| crystal | space group | system | method | mean atomic volume [A^3/atom] | expt. |
|---|---|---|---|---|---|
| spinel ferrous chromite | - | -1% equibiaxial strain in (001) | PBEsol | 10.0 | unstrained FeCr2O4 (Fd-3m): volume = 10.50 Å³/atom (diffraction) |
| AlB$_2$N$_3$ | P3m1 | - | PBE+D3(BJ) | 10.2 | - |
| ordered Ga$_{0.5}$In$_{0.5}$Sb | C2/m | - | PBE | 26.1 | - |
| AuCl (aurous chloride) | P4$_2$/ncm | - | r2SCAN+rVV10 | 24.3 | - |
| CuMg$_6$Sb | Amm2 | - | PET-OMat-S (machine-learned potential) | 21.6 | - |
| V$_2$Te$_3$ | P$\bar{3}$1c | - | PET-OMat-S (machine-learned potential) | 25.0 | - |
| Fe (elemental iron) | I4/mmm | -1% equibiaxial strain in (001) | PBEsol | 10.1 | unstrained Fe (Im-3m): volume = 11.73 Å³/atom (diffraction) |
| ordered GaP$_{0.25}$As$_{0.75}$ | P3m1 | - | PET-OMat-S (machine-learned potential) | 23.0 | - |
| β-cristobalite silicon(IV) oxide | Fd$\bar{3}$m | +2.4% [001] uniaxial strain | PBE+D3(BJ) | 17.7 | unstrained SiO2 (Fd-3m): volume = 15.04 Å³/atom (diffraction) |
| rock-salt hafnium(III) nitride | - | - | LAK | 11.8 | volume = 11.53 Å³/atom (diffraction) |
| In$_2$CuLiS$_4$ | I$\bar{4}$ | - | PET-OMAD-S (machine-learned potential) | 21.5 | - |
| AlCuCl$_2$Br$_2$ | Cm | - | PET-OMat-S+D3(BJ) (machine-learned potential) | 23.0 | - |
| ordered Ta$_{0.25}$Nb$_{0.75}$P | C2/m | - | MACE-MPA-0 (machine-learned potential) | 16.3 | - |
| Ru$_2$WN$_3$ | P$\bar{6}$m2 | - | PBEsol | 10.1 | - |
| WGa$_3$Al$_3$O$_{12}$ | R3 | - | revTPSS | 9.6 | - |
| ordered Ca$_{0.25}$Sr$_{0.75}$O$_2$ | R$\bar{3}$ | - | SevenNet-l3i5 (machine-learned potential) | 15.5 | - |
| MoHf$_2$N$_3$ | P$\bar{3}$m1 | +2.4% equibiaxial strain in (0001) | PET-OMAD-S (machine-learned potential) | 11.2 | - |
| Ti$_3$TaSi$_4$ | Pm | - | vdW-DF-cx | 14.8 | - |
| ordered W$_{0.5}$Mo$_{0.5}$O$_3$ | P2$_1$ | - | PBEsol | 13.8 | - |
| wurtzite gallium monoarsenide | P6$_3$mc | - | MACE-MPA-0+D3(BJ) (machine-learned potential) | 22.9 | GaAs (F-43m): volume = 22.59 Å³/atom (diffraction) |
| Al$_3$NAs$_2$ | Imm2 | - | r²SCAN | 17.8 | - |
| ordered Mg$_{0.5}$Zn$_{0.5}$Se | P3m1 | -1% [1$\bar{1}$00] uniaxial strain | MACE-MPA-0 (machine-learned potential) | 25.4 | - |
| NbCu$_3$O$_4$ | P$\bar{4}$3m | - | MACE-MPA-0+D3(BJ) (machine-learned potential) | 17.2 | - |
| Mo$_2$WNbS$_8$ | Pmm2 | +2.4% [100] uniaxial strain | rev-vdW-DF2 | 18.4 | - |